{"compound": "HfZr4CN4", "space_group": "R-3m", "system": "+1.5% uniaxial strain along [0001]", "method": "LDA", "average transverse strain [%]": -0.430}
{"compound": "BST50", "space_group": "P4/mmm", "method": "PBE", "remark": "doubtful", "harmonic mean of the directional hole effective masses [m₀]": 1.166}
{"compound": "zirconium nitride fluoride", "space_group": "F-43m", "system": "-1% uniaxial strain along [001]", "method": "PBE", "mean electronic dielectric constant ε_∞": 6.736}
{"compound": "manganese aluminum boride MAB phase", "method": "AM05", "mean density of states in a window of roughly ±0.2 eV centred on E_F [states/eV per atom]": 0.559, "DOS spin polarization near E_F [%]": 20.80, "largest local magnetic moment (spin contribution) [μ_B]": 0.362, "expt.": "ordered moment = 0.71 μB (for Mn, 1.6 K, neutron powder diffraction)"}
{"compound": "Ga6Te3Se2S", "system": "ultrathin sheet, +6% uniaxial strain along a shortest lattice vector", "method": "PBE0", "theoretical minimum direct band gap [eV]": 2.161}
{"compound": "GeSSe", "system": "ultrathin sheet, on the lattice of SnSSe", "method": "PBEsol", "remark": "doubtful", "conduction band minimum below the vacuum level [eV]": 6.2}
{"compound": "L12 ScPd3", "space_group": "Pm-3m", "method": "r²SCAN", "c44 [GPa]": 88.83, "polycrystalline Poisson's ratio ν (Hill average)": 0.322, "speed of sound (longitudinal, polycrystalline) [km s⁻¹]": 5.083, "polycrystalline transverse sound velocity [km s⁻¹]": 2.607, "elastic Debye temperature θ_D [K]": 346.7}
{"compound": "Fe2Se3O9", "space_group": "P63/m", "system": "+3% uniaxial strain along [0001]", "method": "r²SCAN", "remark": "not the ground state", "V/N [Å³/atom]": 14, "expt.": "unstrained Fe2Se3O9 (P63/m): volume = 14.04 Å³/atom (293 K, diffraction)"}